According to DFT-PBEsol, rhombohedral CaBi2SnO6 [R3] (-0.5% uniaxial strain along [11-20]) has a total (electronic + ionic) dielectric constant of 36.3. According to DFT (r2SCAN), Sr2SnO2S2 [C2/m] has a total (electronic + ionic) dielectric constant of 17.4. At the DFT (r2SCAN) level, tetragonal KLiGa2S4 [I-4] shows a total (electronic + ionic) dielectric constant of 9.5. At the DFT (r2SCAN) level, CaGeO3 perovskite [Pnma] (+0.5% uniaxial strain along [001]) shows a total (electronic + ionic) dielectric constant of 18.3. In experiments on CaGeO3 (perovskite, Pnma), the static permittivity is 25 (approximate, decompressed high-pressure phase, infrared reflectivity). At the DFT-PBEsol level, monoclinic Ba2AgAuO4 [C2/m] (remark: doubtful) shows a total (electronic + ionic) dielectric constant of 19.4. According to r²SCAN+D4, orthorhombic Na3Ba2CaP2Sb [Amm2] has a total (electronic + ionic) dielectric constant of 21.2. At the DFT-PBEsol level, ScAsSe3 [P21/m] (remark: doubtful: differences from other cells or methods may come from unequal k-meshes, smearings or other settings) shows a total (electronic + ionic) dielectric constant of 53.8. According to DFT (r2SCAN), rhombohedral InGaY2N4 [R3m] (remark: doubtful) has a total (electronic + ionic) dielectric constant of 13.2. At the DFT (r2SCAN) level, ZnInAlSe3Te [P1] shows a total (electronic + ionic) dielectric constant of 9.8. According to DFT (LDA), rhombohedral KHCl2 [R-3m] has a total (electronic + ionic) dielectric constant of 5.7. According to DFT-PBEsol, scheelite-type ScVO4 has a total (electronic + ionic) dielectric constant of 23.1. At the DFT-PBEsol level, tetragonal BeCdGe2P4 [I-4] (remark: doubtful) shows a total (electronic + ionic) dielectric constant of 13.8. At the DFT (r2SCAN) level, tetragonal Rb2CdF2I2 [I4/mmm] shows a total (electronic + ionic) dielectric constant of 7.5. At the DFT (r2SCAN) level, NaYSeTe [I212121] (+1.6% biaxial strain in the (001) plane, other dimensions held) shows a total (electronic + ionic) dielectric constant of 10.4. According to DFT-PBEsol, triclinic CsZnInBr5Cl [P1] has a total (electronic + ionic) dielectric constant of 8.0. According to DFT-PBEsol, tetragonal SrTaNO2 [P4mm] (remark: doubtful) has a total (electronic + ionic) dielectric constant of 51.7. When SrTaNO2 (alloy, I4/mcm) is measured, the static permittivity is 80 (film, capacitance).